Computed values

- Au3TlTiS4 [P-43m]: PBEsol volume 23.9 Å³ per atom
- InGaZnO4 [R3m]: HSE06 volume 11.7 Å³ per atom
- tetragonal Ru3CuAl2 [P4/mmm]: MACE-MPA-0 (machine-learned potential) volume 13.4 Å³ per atom
- orthorhombic Pt3Au6ZnHg2 [Cmm2], +2% biaxial strain in the (100) plane: HSE06 volume 17.4 Å³ per atom
- tetragonal Ba2VO4 [I4/mmm]: PBEsol volume 14.4 Å³ per atom
- rhombohedral platinum trifluoride [R-3c]: HSE12s (remark: doubtful: it relaxed to a cell whose proportions differ from the given one's by over 8%) volume 15.9 Å³ per atom
- tetragonal scheelite lutetium orthoniobate: r2SCAN volume 11.9 Å³ per atom
- rhombohedral silver aluminum disulfide [R-3m], -2.4% uniaxial strain along [1-100]: MACE-MPA-0 (machine-learned potential) volume 19.9 Å³ per atom [experiment: unstrained AgAlS2 (P3m1): volume 18.14 Å³/atom (diffraction)]
- Y2Zn6In [P-3m1]: PET-MAD-S 1.6 (machine-learned potential) volume 18.6 Å³ per atom
- orthorhombic LaCuIn2Si [Imm2]: PBEsol volume 21.3 Å³ per atom
- delafossite YCuO2 [R-3m], -2% biaxial strain in the (11-20) plane: PBEsol volume 14.7 Å³ per atom
- monoclinic ZrTiSb2O [C2/m]: SevenNet-0 (machine-learned potential) (remark: doubtful: it relaxed to a cell whose proportions differ from the given one's by over 8%) volume 20.5 Å³ per atom
- IrPtAl2 [P4/mmm]: optPBE-vdW volume 14.4 Å³ per atom
- rhombohedral Ga2Al2BAs5 [R3m]: PBEsol volume 20.9 Å³ per atom
- Fr2AuCl5 [P4/mmm]: PBEsol volume 33.7 Å³ per atom
- orthorhombic barium dioxide [Immm]: r2SCAN volume 18.3 Å³ per atom [experiment: BaO2 (I4/mmm): volume 16.33 Å³/atom (diffraction)]
- Ta3Cu [Pm-3n]: EAM (force field) volume 16.9 Å³ per atom
- monoclinic Y2ScCu3O6 [C2/m]: r2SCAN volume 14.4 Å³ per atom
- BeZn4S5 [I-4m2], +2.4% biaxial strain in the (001) plane: r2SCAN volume 18.9 Å³ per atom
- trigonal ordered Na0.5Rb0.5TaS2 [P-3m1]: TPSS volume 19.4 Å³ per atom
- orthorhombic HfTa2NbC4 [Pmmm]: SG4 volume 11.2 Å³ per atom
- PtTeSe [P3m1]: TM volume 22.2 Å³ per atom
- hexagonal Ta2WNbP4 [P-6m2]: r2SCAN volume 15.5 Å³ per atom
- monoclinic Li2YSbTe3Se [Pm]: r2SCAN volume 27.8 Å³ per atom